First-principles data

r2SCAN meta-GGA gives trigonal Ta₃Nb₅N₈ (tantalum niobium nitride) (P3m1, trigonal) (+0.5% uniaxial strain along [0001]) a mean atomic volume of 10.9 A^3/atom.
r2SCAN meta-GGA gives tetragonal ZrTiCo₂As₂ (zirconium titanium cobalt arsenide) (P4̄m2, tetragonal) a directional harmonic mean hole mass ⟨1/mh*⟩⁻¹ of 1.071 mₑ.
DFT (PBE) gives HfSi2O6 (C222) (remark: without LO-TO splitting) a top zone-centre optical mode of 1128 1/cm.
MACE-MPA-0 (machine-learned potential) gives B2 CoAl (Pm3̄m, cubic) (+2% uniaxial strain along [111]) a mean atomic volume of 11.7 A^3/atom.
DFT-LDA gives TaRuCo2 (P4/mmm) a D(E) averaged from about 0.2 eV below to about 0.2 eV above EF of 0.973 states/eV per atom and a ⟨vF⟩ of 3.430 10⁵ m/s.
DFT (PBE) gives orthorhombic TiNiSi₂ (titanium nickel silicide) (Pmn2₁, orthorhombic) a D(E) averaged from about 0.2 eV below to about 0.2 eV above EF of 0.356 states/eV per atom.
MACE-MPA-0 (machine-learned potential) gives tetragonal Pb₂CoZnO₄ (lead cobalt zinc oxide) (P4/mmm, tetragonal) (remark: without LO-TO splitting) a top zone-centre optical mode of 730 1/cm.
PBEsol+D3 gives beta-Sn₃N₄ (P6₃/m, hexagonal) a mean atomic volume of 16.9 A^3/atom.
PBE+D3(BJ) predicts that hexagonal SbNbP₂Cl₂ (P6̄m2, hexagonal) (at 1 GPa) has a lattice parameter a of 3.678 Å, a length of lattice vector c of 11.77 Å, a density of 4.186 g/cm^3, an average nearest-neighbor distance ⟨dNN⟩ of 2.651 Å, a shortest bond length from Cl to its first coordination sphere of 2.901 Å and a maximum first-shell Cl–neighbour separation r_max of 2.901 Å.
SevenNet-0 (machine-learned potential) predicts that HgBa2Ca2Mn3O8 (P4/mmm) has a bulk modulus B of 39 GPa.
DFT (PBEsol) gives orthorhombic Pb₄SSe₃ (Pmm2, orthorhombic) (remark: doubtful: the gap is so narrow that the bands may be crossed or inverted) a calculated bandgap of 0.06 eV.
PET-OMAD-S (machine-learned potential) predicts that tetragonal Ba₃ZrTi₂O₉ (barium zirconium titanium oxide) (P4/mmm, tetragonal) (-2.4% biaxial strain in the (001) plane) has a mean atomic volume of 12.9 A^3/atom.
rev-vdW-DF2 predicts that orthorhombic Fe₂Pt₃Ni₃ intermetallic (Pmmm, orthorhombic) (remark: doubtful: it includes the strain energy of another functional's geometry) has a heat of formation of -0.16 eV/atom.
HSEsol gives orthorhombic ZrWS₂ (zirconium tungsten sulfide) (Pmm2, orthorhombic) a calculated bandgap of 0.00 eV.
PBE+D3(BJ) predicts that orthorhombic SnGeO₄ (Cmmm, orthorhombic) (+2% biaxial strain in the (001) plane) (remark: without LO-TO splitting) has a top zone-centre optical mode of 741 1/cm.
DFT (PBEsol) predicts that tetragonal Pb₄FeRuTa₂O₁₂ (I4/mmm, tetragonal) (-2% uniaxial strain along [100]) has a total magnetic moment per atom of 0.30 μB per atom.
optB88-vdW predicts that trigonal W₃SnS₅Se₃ (P3m1, trigonal) (-4.5% uniaxial strain along [11-20]) has a calculated bandgap of 0.00 eV.
DFT (PBE) gives tetragonal Fe₆CoNi intermetallic (P4/mmm, tetragonal) a density of 8.117 g/cm^3, an average nearest-neighbor distance ⟨dNN⟩ of 2.464 Å, a lattice parameter a of 4.039 Å, a length of lattice vector c of 5.678 Å and a mean distance d_avg of the 14 nearest atoms from the Co site of 2.627 Å.
DFT (PBEsol) predicts that rhombohedral Al₇Te₁₀ (aluminum telluride) (R32, rhombohedral) (-0.5% biaxial strain in the (10-10) plane) (remark: doubtful: the k-points may have missed a band edge, or a crossing of bands) has a me* of 0.74 mₑ.
PBEsol0 gives YScIn2N4 (R-3m) (-1.5% uniaxial strain along [11-20]) a calculated bandgap of 3.58 eV.
PET-MAD-S 1.6+D3(BJ) (machine-learned potential) predicts that tetragonal H (I4/mmm, tetragonal) (+2.4% uniaxial strain along [001]) has a mean atomic volume of 13.9 A^3/atom.
DFT-LDA predicts that Mo3WS8 (Imm2) has a heat of formation of -1.17 eV/atom.
As measured, unstrained ScAs (Fm-3m) has a volume of 20.39 Å³/atom (diffraction). DFT (PBE) gives NaCl-type ScAs (+2% biaxial strain in the (001) plane) a mean atomic volume of 21.4 A^3/atom.
DFT (PBE) predicts that orthorhombic TaMoCo₂Al₄ intermetallic (Pmm2, orthorhombic) (remark: not the ground state) has a mean atomic volume of 14.4 A^3/atom.